First-principles data

r2SCAN gives CdHgS2 (space group Pmc21) a volume of 25.7 Å^3/atom.
As measured, MgRbCl3 (P63/mmc) has a volume of 25.54 Å³/atom (diffraction). r2SCAN predicts that cubic MgRbCl3 has a volume of 24.9 Å^3/atom.
HSE06 predicts that InB4P5 (space group R3m, #160) has a volume of 13.9 Å^3/atom.
MS0 predicts that AlB2P2Sb (space group P3m1, #156) has a volume of 16.8 Å^3/atom.
HSE06 gives BSi2As (space group I-42d, #122) (ε_biax = +0.5% in the (100) plane) a volume of 16.3 Å^3/atom.
HSE06+D3(BJ) predicts that TiPt2S3Se3 (space group Cm, #8) has a volume of 19.1 Å^3/atom.
HSE06 gives MnFe2Al3 (space group P4/mmm, #123) (at 4 gigapascals) a volume of 12.2 Å^3/atom.
LDA predicts that ZrAuGe2 (space group P4/mmm, #123) has a volume of 17.0 Å^3/atom.
HSE06 gives WCo2B4 (space group Immm, #71) a volume of 8.0 Å^3/atom.
r2SCAN+D4 predicts that Zn2SSe (space group I-42d, #122) (ε_biax = -0.5% in the (110) plane) has a volume of 20.7 Å^3/atom.
GFN1-xTB (tight binding) gives Sn3SiGe4 (space group Cm, #8) a volume of 26.9 Å^3/atom.
PET-OMat-S (machine-learned potential) predicts that Nb2MoO8 (space group Cmm2, #35) has a volume of 14.6 Å^3/atom.
Experiment gives CsI3 (Pnma) a volume of 47.45 Å³/atom (diffraction). PBEsol gives caesium triiodide (space group R-3m, #166) a volume of 45.2 Å^3/atom.
optB88-vdW predicts that In4N3As (space group Pmm2) has a volume of 19.1 Å^3/atom.
r2SCAN gives Ga2NP (space group Pmn21, #31) a volume of 15.4 Å^3/atom.
TPSS gives TlHIBr (space group Ima2, #46) a volume of 33.2 Å^3/atom.
PET-MAD-S 1.6 (machine-learned potential) gives Al2PAs (space group P-4m2, #115) (at 4 gigapascals) a volume of 20.7 Å^3/atom.
optB86b-vdW predicts that RbCaSbCl6 (space group P312, #149) has a volume of 32.3 Å^3/atom.
PBEsol gives ScRhPtZn (space group F-43m, #216) a volume of 14.9 Å^3/atom.
r2SCAN predicts that HfZrRu2Sb2 (space group P-4m2, #115) has a volume of 20.8 Å^3/atom.
HSE06 predicts that Sc2AlN3 (space group C2/c, #15) has a volume of 10.4 Å^3/atom.
Experiment gives unstrained MgTe (P63mc) a volume of 33.00 Å³/atom (diffraction). PBEsol predicts that B3 magnesium telluride (under uniaxial strain of +1.2% in the [110] direction) has a volume of 33.4 Å^3/atom.
r2SCAN gives Ge5Sn (space group P21, #4) a volume of 22.5 Å^3/atom.
r2SCAN predicts that CdHg4Se2STe2 (space group Cm, #8) has a volume of 30.9 Å^3/atom.
Measurements on CaCO3 (R-3c) at ambient pressure find a volume of 12.27 Å³/atom (diffraction). SevenNet-0+D3(BJ) (machine-learned potential) gives calcite (calcium carbonate) (at 2.5 gigapascals) a volume of 12.0 Å^3/atom.
PBEsol gives HfNb2N (space group P4/nmm, #129) (ε_biax = +3% in the (001) plane) a volume of 15.2 Å^3/atom.
r2SCAN+rVV10 gives Si4CGe3 (space group P3m1, #156) a volume of 18.4 Å^3/atom.
Measurements on unstrained FeGe (P213) find a volume of 12.89 Å³/atom (diffraction). HISS gives hexagonal FeGe (space group P6/mmm) (+3% biaxial strain in the (10-10) plane) a volume of 16.5 Å^3/atom.
WC predicts that AgInSnTe3Se (space group P1, #1) has a volume of 32.0 Å^3/atom.
PBEsol gives Ba9Te2Se (space group C2/m) a volume of 53.1 Å^3/atom.
PBEsol predicts that TaW2N3 (space group R32) has a volume of 10.2 Å^3/atom.
Experimentally, TaSi2 (P6422) has a volume of 14.47 Å³/atom (diffraction). PET-MAD-S 1.6 (machine-learned potential) predicts that C40 TaSi2 (space group P6422) has a volume of 14.2 Å^3/atom.